DFT results

WMoGeSi3 [Pm] by DFT-PBEsol → energy of formation -0.42 eV/atom
tetragonal CdMg$_{2}$ZnSe$_{4}$ [P$\bar{4}$2m] by hybrid DFT (HSE06) → calculated band gap 2.55 eV
monoclinic SnSSe [P2$_{1}$/m], isolated sheet, 1 layer by MACE-MPA-0+D3(BJ) (machine-learned potential) → cleavage energy 0.37 J/m2
monoclinic Ga$_{2}$O$_{3}$(1 0 0) surface, 11.9 Å film by revPBE+D3(BJ) → ionization energy 6.87 eV
ilmenite-type CdSnO$_{3}$ by DFT-PBEsol (remark: doubtful) → mean electronic relative permittivity 4.997, long-wavelength refractive index (mean over directions) 2.235
orthorhombic IrSn$_{4}$ [Ccce] by PET-OMat-S (machine-learned potential) → volume 23.7 Å³/atom; vs measured: IrSn4 (I41/acd): volume 22.66 Å³/atom (diffraction)
trigonal Na$_{3}$Cl$_{2}$I [P$\bar{3}$m1], Se incorporated on the I sublattice (Se$_{I}$), 1 in 4 by DFT-PBE → lattice constant a 4.138 Å, lattice constant c 10.49 Å, mean distance from the doped site to its 6 nearest neighbours 3.043 Å, change in volume per atom -2.877 %
tetragonal MgPbO$_{2}$ [P4mm], neutral vacant Pb site (Va$_{Pb}$) (site 1 of 3), 24-atom cell, from the pure elements by rev-vdW-DF2 → defect formation energy 3.50 eV
tetragonal Hf$_{3}$ZrO$_{8}$ [P$\bar{4}$2m], neutral antisite Zr on the Hf sublattice (Zr$_{Hf}$) (site 2 of 2), 24-atom cell, from the pure elements by DFT-PBEsol (remark: doubtful) → defect formation energy 0.31 eV
brookite TiO$_{2}$(0 1 0) surface, 9.3 Å film by DFT-PBE → electron affinity 5.24 eV; vs measured: TiO2 (phase not stated): electron affinity 4.1 eV
VO$_{2}$(R), (0 0 1) surface plane, 5.7 Å film by DFT (LDA) → work function 5.26 eV; vs measured: VO2 (P21/c): work function 4.81 eV
GeSc2Te4 [I-4m2], (100) surface, 5.9 Å film by DFT-PBEsol → surface energy 0.26 J/m2
orthorhombic PdAuSn$_{8}$(1 0 0) surface [C222], 6.6 Å film by DFT (r2SCAN) (remark: doubtful) → density of states within about 0.2 eV of the Fermi level 0.284 states/eV per atom
Cu2PdSn [P21/m] by DFT-PBEsol → density of states within about 0.2 eV of the Fermi level 0.352 states/eV per atom
trigonal Ag$_{2}$CuIn(11$\bar{2}$0) surface [P3m1], 6.0 Å film by DFT-PBE (remark: doubtful) → density of states within about 0.2 eV of the Fermi level 0.404 states/eV per atom
trigonal Te [P3121], (0001) surface, 8.0 Å film by r2SCAN+rVV10 → calculated band gap 0.00 eV; vs measured: bulk Te (hexagonal, P3121): band gap 0.33 eV
tetragonal Ti$_{2}$CN [P4/mmm] by DFT (LDA) (remark: doubtful: it includes the strain energy of another functional's geometry) → energy of formation -1.72 eV/atom
cubic Fe$_{8}$CN [Fm$\bar{3}$m], neutral antisite C on the N sublattice (C$_{N}$), 40-atom cell, from the pure elements by DFT-PBE → defect formation energy 0.57 eV
monoclinic HfGe$_{2}$Si$_{3}$N$_{8}$ [Cm] by PET-OMat-S (machine-learned potential) → volume 9.9 Å³/atom
triclinic ScGaAl$_{6}$N$_{8}$ [P1] by DFT-PBEsol → density 3.660 g/cm³, mean distance to the nearest neighbour 1.904 Å, lattice constant a 5.971 Å, lattice constant b 5.972 Å, lattice constant c 6.335 Å, mean distance from Ga to its 4 nearest neighbours 1.943 Å
rhombohedral MgNiO$_{2}$ [R$\bar{3}$m], neutral vacant Ni site (Va$_{Ni}$), 28-atom cell by DFT (r2SCAN) → net spin moment of the cell 10 μB, largest spin moment on one atom 1.464 μB
rhombohedral LaYAl$_{2}$O$_{6}$ [R32], neutral vacant Y site (Va$_{Y}$), 40-atom cell by DFT-PBE → calculated widest gap near the Fermi level 4.569 eV, calculated gap between filled and empty levels 0.000 eV
rhombohedral Bi(0001) surface [R$\bar{3}$m], 7.8 Å film by DFT-PBEsol → mean distance to the nearest neighbour 3.065 Å, distance between the film's outermost nuclei 5.561 Å, shortest distance between two atoms 3.065 Å
L10 FeNi(1 1 0) surface [P4/mmm], 7.0 Å film by DFT-PBE → net moment 1.71 μB/atom
monoclinic CsSc$_{3}$Au$_{2}$Te$_{6}$ [C2/m] by DFT (LDA) → energy of formation -0.96 eV/atom
orthorhombic Ti$_{2}$NbN$_{3}$(0 1 0) surface [Immm], 8.6 Å film by DFT-PBE → work function 2.84 eV
trigonal CdZnO$_{2}$(11$\bar{2}$0) surface [P3m1], 10.1 Å film by DFT-PBEsol → calculated smallest direct gap 0.651 eV
trigonal Sn$_{2}$GeSi [P3m1], neutral interstitial O atom (O$_{i}$), 32-atom cell by DFT-PBEsol → density of states within about 0.4 eV of the Fermi level 0.131 states/eV per atom
scheelite-type CaWO$_{4}$, neutral interstitial H atom (H$_{i}$), 24-atom cell by DFT-PBE → largest shift of a host atom 0.497 Å
Ba2HfZrS6 [P21/c] by DFT (r2SCAN) → energy of mixing from BaZrS3 and BaHfS3 in the Pnma structure -0.443 meV/atom
rhombohedral Ge$_{3}$Si(11$\bar{2}$0) surface [R3m], 4.0 Å film, hydrogen-capped by DFT-PBEsol → electron affinity 2.93 eV
rutile HfO2 [P42/mnm], (001) surface, 6.4 Å film by HSE06@PBE → ionization energy 7.71 eV